Benchmark for Bi2Ge2Te5 (P-3m1)

Density: calculated: r2SCAN 6.62 g/cm³; LDA 7.58 g/cm³; HSE06+D3 7.64 g/cm³; r2SCAN+D4 6.81 g/cm³ | expt.: 7.244 g/cm³ (trigonal, from X-ray cell); 7.28 g/cm³ (trigonal, 87 K, from X-ray cell)
Formation energy: calculated: r2SCAN -0.143 eV/atom; HSE06+D3 -0.17 eV/atom; LDA -0.15 eV/atom | expt.: -210 kJ/mol, or -0.2418 eV/atom (formation enthalpy, powder, 298 K, EMF of concentration cells)